## Cu2ZrTe3 (space group C2/m)
r²SCAN+rVV10 results
specific surface energy of the easiest face in its most favourable termination: 0.33 J/m^2

## ZrMoO4(111) (space group I41/amd)
r²SCAN+rVV10 results
surface formation energy: 1.52 J/m^2

## KCdGe(011) (space group P21/c)
r2SCAN results
surface formation energy: 0.37 J/m^2

## PdInSb (space group F-43m), neutral Sb vacancy
r2SCAN results
vacancy-induced Δμ_tot: 0.00 Bohr magnetons

## indium disilicate(110) (space group C2/m)
band alignment in G0W0 (on r²SCAN's bands) results
electron affinity from one-shot GW: 3.71 eV
G0W0 driving force for photocatalytic hydrogen evolution at pH 7: 0.32 eV
G0W0 driving force for oxygen evolution at pH 7: 4.20 eV
G₀W₀ minimum band-edge margin for overall water splitting at neutral pH on the lowest-energy surface: 0.32 eV

## Ca3Nb4O12F2 (space group R-3m)
r2SCAN results
calculated density: 4.23 g/cc
energy above the lowest-energy combination of other phases: 39 meV atom⁻¹
E_coh per atom: 6.48 eV per atom

## tricalcium aluminate (space group P1)
HSE06 results
cell volume per atom: 13.8 Å^3/atom
measured: Ca3Al2O6 (Pm-3m): volume 13.43 Å³/atom (diffraction)

## TbCuGa2 (space group Cmcm), interstitial H
r2SCAN results
remark: 4f moments left out
E_bind (single H interstitial): -0.18 eV
ΔV on adding one H atom: 3.8 Å^3
M_tot(host cell + one H atom) − M_tot(host cell): 0.00 Bohr magnetons